compound & space group & system & lab value & method & remark & result \\
\hline
Al3PAsSb & Cm & - & - & HSE06@PBE & - & theoretical largest E$_g$ near the Fermi energy 1.517 eV; theoretical ε(lowest unoccupied) − ε(highest occupied) 1.517 eV \\
MgCdZnO3 & P21/m & neutral F interstitial, 24-atom cell & - & r²SCAN & doubtful: the cell, or its vacuum, may be too small for this result & total spin moment per cell 0.999 μ_B; largest atomic spin magnetic moment 0.424 μ_B \\
SnGe$_2$Te$_2$Se & P1 & - & - & SevenNet-l3i5 (machine-learned potential) & - & polycrystalline shear modulus in the Voigt-Reuss-Hill approximation 11.93 GPa; Young's modulus E in the Hill approximation 31.59 GPa; maximum zone-centre phonon frequency ω$_{max}$ of the modelled cell 175.7 cm-1; formation energy referenced to the Cm phases of SnGe$_2$Te$_3$ and SnGe$_2$Se$_3$ 5.299 meV per atom; VRH Poisson's ratio 0.324; longitudinal sound speed in the polycrystalline material 2.821 km/s \\
(10$\bar{1}$0) wurtzite ZnSe surface & P6$_3$mc & slab thickness = 10.5 Å & ZnSe (cubic, F-43m): electron affinity = 4.09 eV & HSE06+D3(BJ) & - & electron affinity χ 3.62 eV \\
BaSr & - & film, in (010) orientation,, thickness ≈ 13 Å, indexed as {110} in the underlying cubic cell, Ca substituted for the outermost Ba & - & PBE & - & N(E) within ~0.2 eV of E$_F$ 1.216 states/eV per atom \\
layered hexagonal AlN & P63/mmc & (10-10) surface, 8.6 Å film & AlN (wurtzite, P63mc): electron affinity = 1.9 eV (298 K) & revPBE+D3 & - & electron affinity χ 2.81 eV \\
GaS & R$\bar{3}$m & nanosheet, 1 monolayer & GaS (3-layer polytype, R-3m): band gap = 2.55 eV (film, room-temperature photoluminescence) & vdW-DF & - & theoretical E$_g$ (direct) 2.838 eV \\
(111) L12 Au$_3$Cu surface & - & slab thickness = 6.9 Å & - & PBE+D3 & doubtful: the k-mesh, or the interpolation on it, may be too coarse & work function Φ 5.10 eV \\
Ga$_6$AlP$_2$As$_5$ & R3m & Se$_\text{P}$ (next to 4 Ga), 25% Se doping & - & r²SCAN & - & unit cell dimension a 3.997 Å; c-axis length 68.52 Å; average distance from the impurity site to the 4 nearest atoms 2.531 Å; ΔV$_{atom}$/V$_{atom}$ 2.455 % \\
Li6GeMoO8 & P2 & neutral Li vacancy (site 5 of 6), 32-atom cell & - & SCAN & doubtful & total spin moment per cell 0.375 μ_B; largest atomic spin magnetic moment 0.080 μ_B \\
Mg$_2$Sc & P6$_3$/mmc & - & - & PET-OMAD-S (machine-learned potential) & - & V/N 23.0 A^3/atom \\
(001) AlCu surface & Pmmn & slab thickness = 5.2 Å & - & r²SCAN & doubtful: it includes the strain energy of another functional's geometry & surface energy γ 1.37 J/m2 \\
(001) monoclinic ZrO$_2$ surface & - & slab thickness = 10.4 Å & bulk ZrO2 (P21/c): band gap = 5.5 eV & HSE06@PBE & - & theoretical bandgap energy 5.47 eV \\
In$_2$Ga$_2$As$_3$Sb & P3m1 & - & - & rev-vdW-DF2 & - & unit cell dimension a 4.256 Å; c-axis length 14.17 Å \\
Ni2MnIn & Fm-3m & (110) surface, 8.4 Å film & - & PBEsol & - & surface energy γ 1.59 J/m2 \\
MgZnO$_2$ & Pmc2$_1$ & - & - & LDA & doubtful: it includes the strain energy of another functional's geometry & E$_{form}$ -2.17 eV/atom \\
(10$\bar{1}$0) CoPd surface & P$\bar{3}$m1 & slab thickness = 4.5 Å & bulk Pd0.5Co0.5 (alloy): band gap = 0 eV (metallic, no gap) & LDA & - & theoretical bandgap energy 0.00 eV \\
wurtzite CuI & - & Mn$_\text{Cu}$, 1 in every 18 substituted & - & LAK & doubtful: it includes the strain energy of another functional's geometry & substitution energy E$_{sub}$ 1.11 eV \\
MoAlB MAB phase & Cmcm & neutral V$_\text{Al}$, periodic cell with 30 atoms & - & PBE & - & N(E) within ~0.4 eV of E$_F$ 0.254 states/eV per atom \\
BaSrZrTiO$_6$ & F$\bar{4}$3m & - & - & MACE-MPA-0 (machine-learned potential) & - & polycrystalline shear modulus in the Voigt-Reuss-Hill approximation 76.41 GPa; Young's modulus E in the Hill approximation 197.4 GPa; maximum zone-centre phonon frequency ω$_{max}$ of the modelled cell 773.0 cm-1; VRH Poisson's ratio 0.292; longitudinal sound speed in the polycrystalline material 6.861 km/s; polycrystalline transverse sound velocity 3.721 km/s \\
MgHfTiO$_5$ & Amm2 & - & - & MACE-MPA-0+D3(BJ) (machine-learned potential) & - & polycrystalline shear modulus in the Voigt-Reuss-Hill approximation 66.60 GPa; Young's modulus E in the Hill approximation 173.8 GPa; maximum zone-centre phonon frequency ω$_{max}$ of the modelled cell 730.7 cm-1; VRH Poisson's ratio 0.304; longitudinal sound speed in the polycrystalline material 6.544 km/s; polycrystalline transverse sound velocity 3.469 km/s \\
VS$_2$ & P$\bar{3}$m1 & nanosheet, 2 monolayers & - & LDA & - & N(E) within ~0.2 eV of E$_F$ 0.644 states/eV per atom \\
CoNiCu & P3m1 & - & - & PBEsol & - & E$_{form}$ 0.06 eV/atom \\
(110) SrCaPCl surface & P4/mmm & slab thickness = 12.1 Å & - & HSE06 & - & electron affinity χ 2.26 eV \\